Computed values

Crystal	Symmetry	Case	Method	Result	expt.
rhombohedral perovskite lanthanum cobaltite	-	-	HSE	calculated maximum bandgap in the neighbourhood of the Fermi energy 2.638 eV; calculated E_LUMO − E_HOMO 2.638 eV	band gap = 0.3 eV (at an unstated temperature, by optical conductivity)
Mg4 S1 Se3	Pmn2₁	P_{S}, 1 in 4	HSE	calculated maximum bandgap in the neighbourhood of the Fermi energy 2.039 eV; calculated E_LUMO − E_HOMO 1.425 eV; total magnetization of the cell 1 μ_B; highest spin magnetic moment among all atomic sites 0.474 μ_B	-
orthorhombic magnesium germanium nitride	-	In_{Ge}, 1 in 8	GGA-PBEsol	calculated maximum bandgap in the neighbourhood of the Fermi energy 2.348 eV; calculated E_LUMO − E_HOMO 0.000 eV	MgGeN2 (Pna21): band gap = 4.28 eV (film, optical transmittance)
monoclinic Gd2O3	C2/m	-	PBE0	calculated maximum bandgap in the neighbourhood of the Fermi energy 5.849 eV; calculated E_LUMO − E_HOMO 5.849 eV; highest spin magnetic moment among all atomic sites 6.926 μ_B	optical gap = 5.1 eV (roughly, at an unstated temperature, by electron energy-loss spectroscopy, on a thinned polycrystal)